hexagonal MnCoGe (P6₃/mmc), Ga substitutional on Ge, substituted fraction x = 1/12 | r²SCAN | substitution energy E_sub -0.1 eV
Ca₄Ag₃Ge (R3̄m), neutral Ag-site vacancy (next to 6 Ag and 8 Ca), simulation box of 32 atoms | PBEsol | mean density of states in a window of roughly ±0.4 eV centred on EF 0.431 states/eV per atom
AgCu₃Ni₂Sn₂(112̄0) (R3̄m), 6.4-Å-thick slab | PBEsol | workfunction 4.7 eV
Ga₅Al₃P₆As₂ (Cm), C substitutional on P (site 4 of 6), substituted fraction x = 1/12 | r²SCAN | cell parameter a 12.80 Å | b lattice parameter 3.833 Å | lattice parameter c 13.46 Å | doped-site bond distance d_avg, averaged over the 4 nearest neighbours 2.030 Å | ΔV/V (per-atom volumes) -2.927 %
Sn4GeS4Se6 (P3m1), In substituting for Sn (site 2 of 4), 1 in 12 | HSE06+D3(BJ) (remark: doubtful: it includes the strain energy of another functional's geometry) | substitution energy E_sub 0.7 eV
MgY₂Au, (110) surface slab, ~8 Å thick, outermost Au replaced by Hg | vdW-DF-cx | workfunction 3.9 eV
Mo4TeSe2S5, sheet | PBEsol | E_mix (reference: Mo₂SeS₃ and Mo₂Te₃Se sheets of the same type) -1.045 meV/atom
HfAgCuIn (F-43m), (110) surface, 9.2 Å film | HSE06 (remark: doubtful) | mean density of states in a window of roughly ±0.2 eV centred on EF 0.429 states/eV per atom
Zn2BiVO6 (P-1), Ge substituting for Bi, 1 in 4 | HSE06 | substitution energy E_sub 0.7 eV
La2Pt5Zn5 (Pmmm), Co substituting for Pt (next to 6 Zn), 1 in 10 | PBEsol | mean density of states in a window of roughly ±0.4 eV centred on EF 0.529 states/eV per atom
ordered YAs₀.₅Sb₀.₅(112̄0) (P6₃/mmc), 4.2-Å-thick slab | HSE06 | electron affinity (EA) 3.9 eV
ZrCu₃ (C2/m), neutral Cu-site vacancy (site 2 of 3), 36-atom host supercell, Zr-rich regime | r²SCAN | defect formation energy 1.0 eV
ZnV₂O₄ (I4₁/amd) | r²SCAN (remark: not the ground state) | cell parameter a 5.922 Å | lattice parameter c 8.378 Å [experimental value: a = 5.953, c = 8.374 Å (1.8 K, neutron powder diffraction)]
perovskite YTiO₃, W substitutional on Ti, substituted fraction x = 1/8 | PBE0-1/3 | theoretical largest energy gap near the Fermi level 3.626 eV | theoretical energy separation between the highest filled and lowest empty states 3.626 eV | net spin magnetisation per cell 10 μ_B [experimental value: undoped YTiO3 (orthorhombic perovskite, Pnma): band gap = 1.0 eV (Mott gap)]
ScZnGe (P6₃/mmc), Sb substitutional on Ge, substituted fraction x = 1/12 | HSE06 | mean density of states in a window of roughly ±0.4 eV centred on EF 0.197 states/eV per atom
CuTiGe (I4/mmm) | HSE06 | theoretical band gap 0.0 eV